formula & symmetry & functional & result & measured \\
\hline
KSbO2 & C2/c & r²SCAN & formation enthalpy -1.65 eV atom⁻¹ & - \\
Ba3Lu4O9 & R3 & DD-r2SCANH with spin-orbit coupling & calculated band gap 6.02 eV & band gap 5.64 eV (powder, diffuse reflectance) \\
BiMgF6 & R-3 & r²SCAN & D$_{calc}$ 5.06 g/cm3; E$_{coh}$ per atom 3.92 eV atom⁻¹ & - \\
triclinic AgPdF$_6$ & P$\bar{1}$ & PBE & largest atom-resolved magnetic moment 0.45 μB; magnetic polarization J 0.10 T; lowest energy among non-FM spin configurations, referenced to FM 3 meV per magnetic atom & - \\
orthorhombic CrAsO$_3$ (chromium(III) arsenite) & Pnma & r2SCAN+U & mean atomic volume 10.6 Å³ per atom & - \\
Ta2NbB2 & P4/mbm & PBE & magnetic moment per atom 0.00 Bohr magnetons per atom & - \\
triclinic AgVP$_2$Se$_6$ & P1 & r2SCAN+rVV10 & D$_{calc}$ 4.92 g/cm3; signed distance to the hull of all other phases (positive above) -24 meV atom⁻¹; E$_{coh}$ per atom 3.52 eV atom⁻¹ & - \\
Cs2TlAlF6 & Fm-3m & HSE06 & calculated band gap 6.78 eV & - \\